Calculated properties

compound  space group  system  method  volume [Å³/atom]  lab value
BiIn  P4/nmm  +2.4% strain applied along the [001] axis  PBE  31.6  unstrained BiIn (P4/nmm): volume 29.88 Å³/atom (diffraction)